Computed values

| compound | symmetry | system | expt. | theory | remark | result |
|---|---|---|---|---|---|---|
| HfTaO4 | P4/nmm | at 10 GPa | - | GAM | doubtful: the average over energy may be far from the value at the Fermi level itself, and can even change the other way | DOS within ~0.4 eV of E<sub>F</sub> 0.678 states/eV per atom |
| CrS<sub>2</sub> | Fmm2, no. 42 | - | - | rev-vdW-DF2 | - | average volume per atom 16 Å3/atom |
| MgPb<sub>4</sub>Se<sub>2</sub>Te<sub>3</sub> | I4mm, no. 107 | - | - | DFT-HSE06 | - | E<sub>form</sub> -0.6 eV per atom |
| Sb<sub>4</sub>S<sub>3</sub> | R-3m, no. 166 | biaxially strained by +2% in the (0001) plane, cell otherwise fixed | - | r2SCAN+rVV10 | - | energy relative to the unstrained structure 7.852 meV atom⁻¹; average in-plane normal stress (+ tensile, − compressive) 2.360 GPa |
| cubic VSrO<sub>3</sub> | Pm-3m, no. 221 | - | - | DFT-r2SCAN | - | DOS within ~0.2 eV of E<sub>F</sub> 0.293 states/eV per atom; spin polarization around the Fermi energy 92.66 %; highest spin magnetic moment among all atomic sites 0.884 Bohr magnetons |
| IrNiSi4 | R-3m | - | - | PET-OMAD-S (machine-learned potential) | - | average volume per atom 14 Å3/atom |
| PbSiC2 | Pmm2 | at 0.5 GPa | - | DFT (LDA) | - | DOS within ~0.2 eV of E<sub>F</sub> 0.325 states/eV per atom |
| LiInO2 | R-3m | - | - | DFT-PBEsol | - | CBM effective mass 0.32 m_0 |
| CuRh<sub>8</sub> | I4/mmm, no. 139 | - | - | TM | doubtful: it includes the strain energy of another functional's geometry | E<sub>form</sub> 0.1 eV per atom |
| Bi<sub>2</sub>LaLi<sub>2</sub>Na | P-3m1, no. 164 | - | - | WC | doubtful: the gap is so narrow that the bands may be inverted | CBM effective mass 0.37 m_0 |
| ordered HfRuSi<sub>0.5</sub>Ge<sub>1.5</sub> | Amm2, no. 38 | at the lattice parameters of Hf<sub>2</sub>Ni<sub>2</sub>SiGe<sub>3</sub> | - | DFT-r2SCAN | - | mean distance to the closest neighbouring atom 2.408 Å; avg. NN distance at the Ru site (5 neighbors) 2.357 Å |
| Fe5GaIn2 | P4/mmm | at 10 GPa | - | GAM | - | magnetic moment 1.6 μ_B/atom |
| Al<sub>4</sub>Ga<sub>2</sub>As<sub>5</sub>P | P3m1, no. 156 | - | - | DFT-PBEsol | - | Debye temperature (elastic) 372.2 K |
| GaAg<sub>8</sub> | I4/mmm, no. 139 | - | - | DFT-PBEsol | - | E<sub>form</sub> 0.0 eV per atom |
| NbAlPb<sub>2</sub>O<sub>6</sub> | Fm-3m, no. 225 | uniaxially strained by +2.4% along [110] | - | DD-RSH-CAM | - | computed E<sub>g</sub> (direct) 4.470 eV |
| SnSr<sub>3</sub>Te<sub>4</sub> | Pmm2, no. 25 | - | - | DFT-HSE06 | - | E<sub>form</sub> -1.5 eV per atom |
| SnCaI<sub>4</sub> | C2/m, no. 12 | - | - | DFT (LDA) | - | E<sub>form</sub> -1.4 eV per atom |
| C16H6S6 | C2/c | at 1.5 GPa | C16H6S6 (C2/c) at ambient pressure: volume = 12.73 Å³/atom (160 K, diffraction) | r2SCAN+D3(BJ)-ATM | - | average volume per atom 12 Å3/atom |
| Bi<sub>3</sub>FeO<sub>7</sub> | C222<sub>1</sub>, no. 20 | - | - | rMS-RPBEl | not the ground state | DOS within ~0.4 eV of E<sub>F</sub> 0.274 states/eV per atom; spin polarization around the Fermi energy 5.00 %; highest spin magnetic moment among all atomic sites 2.140 Bohr magnetons |
| TaRb<sub>3</sub>Se<sub>4</sub> | I-43m, no. 217 | - | - | rMGGAC | - | CBM effective mass 0.99 m_0 |
| CuMo<sub>2</sub>Al<sub>3</sub> | P4/mmm, no. 123 | at the lattice parameters of Ti<sub>3</sub>Mo<sub>2</sub>Cu | - | r2SCAN-L | - | DOS within ~0.2 eV of E<sub>F</sub> 0.920 states/eV per atom |
| cubic perovskite MnKCl<sub>3</sub> | - | - | - | HISS | - | average volume per atom 25 Å3/atom |
| B11 CuTi | - | strained +1.5% in shear between [110] and [001] | - | EAM (force field) | - | energy relative to the unstrained structure 0.736 meV atom⁻¹; σ<sub>shear</sub> 1.097 GPa |
| Nb<sub>2</sub>MoSi<sub>3</sub>Ge<sub>3</sub> | C2, no. 5 | - | - | AM05 | - | DOS within ~0.2 eV of E<sub>F</sub> 0.334 states/eV per atom |
| MoTa | Fd-3m, no. 227 | at the lattice parameters of WMo | - | PET-OMat-S (machine-learned potential) | - | speed of sound (longitudinal, polycrystalline) 5.197 km/s; polycrystalline transverse sound velocity 2.353 km/s; Debye temperature (elastic) 313.6 K |
| Al<sub>3</sub>NO<sub>7</sub> | R3m, no. 160 | - | - | DFT-PBEsol | - | average volume per atom 10 Å3/atom |
| RuSb<sub>4</sub> | C222<sub>1</sub>, no. 20 | - | - | DFT-PBEsol | - | E<sub>form</sub> -0.1 eV per atom |
| InCs<sub>2</sub>Sb | P2<sub>1</sub>/m, no. 11 | uniaxially strained by +0.5% along [010] | - | revTPSS | doubtful | CBM effective mass 1.00 m_0 |
| C<sub>6</sub>H<sub>2</sub>I<sub>4</sub> | P2<sub>1</sub>/c, no. 14 | - | - | rVV10 | - | reciprocal of the direction-averaged inverse hole effective mass 1.166 m_0; Voigt–Reuss–Hill shear modulus 5.15 GPa; Hill-averaged Young's modulus 13.78 GPa; Hill-averaged Poisson ratio 0.338 |
| ordered MgSn<sub>0.5</sub>Si<sub>0.5</sub>N<sub>2</sub> | I-42m, no. 121 | - | - | vdW-DF2 | - | 50th-percentile optical transition energy 7.181 eV |
| Zn<sub>2</sub>MgCa<sub>3</sub>N<sub>2</sub>As<sub>2</sub> | Pm, no. 6 | - | - | DFT-HSE06 | - | threshold energy for strong absorption (10 per micrometer) 2.643 eV; power reflection coefficient at 589 nm 28.25 %; refractive index n (λ = 589 nm) 3.265; absorption index k at 589 nm 0.109; refractive index n (λ = 193 nm) 1.658; absorption index k at 193 nm 1.795 |
| NiFeTa<sub>3</sub> | Cmme, no. 67 | - | - | vdW-DF2 | - | DOS within ~0.4 eV of E<sub>F</sub> 0.868 states/eV per atom; spin polarization around the Fermi energy -5.94 %; highest spin magnetic moment among all atomic sites 1.696 Bohr magnetons |